First-principles data

TlPbBr3 (space group Pm-3m, No. 221) by PBEsol → bulk modulus 23 GPa
TiSe (space group P6_3/mmc, No. 194), -2.4% biaxial strain in the (0001) plane by SevenNet-l3i5 (machine-learned potential) → volume 16.7 Å³/atom; vs experimental value: unstrained TiSe (P63/mmc): volume 17.06 Å³/atom (diffraction)
Sr2HfTiO6 (space group P4mm), +4.5% biaxial strain in the (001) plane by MACE-MPA-0+D3(BJ) (machine-learned potential) → volume 14.0 Å³/atom
NbTi3Si2Ge2 (space group Pm, No. 6) by r2SCAN+D3(BJ) (remark: doubtful: it includes the strain energy of another functional's geometry) → energy of formation -0.49 eV/atom
t-ZrO2, -1% biaxial strain in the (001) plane by r²SCAN → calculated band gap 4.73 eV; vs experimental value: unstrained ZrO2 (tetragonal, P42/nmc): band gap 5.8 eV
TiMoRuCo (space group Pmmm, No. 47) by PBEsol → density 9.357 g/cm³, mean distance to the nearest neighbour 2.625 Å, lattice constant a 3.459 Å, lattice constant b 3.948 Å, lattice constant c 3.948 Å, mean distance from the Ti site to its 12 nearest neighbours 2.680 Å
Si2CSn (space group Pmm2, No. 25) by PBE → volume 17.7 Å³/atom
CaBi2SnO6 (space group R-3, No. 148), -1.5% biaxial strain in the (0001) plane by AM05 → calculated band gap 2.68 eV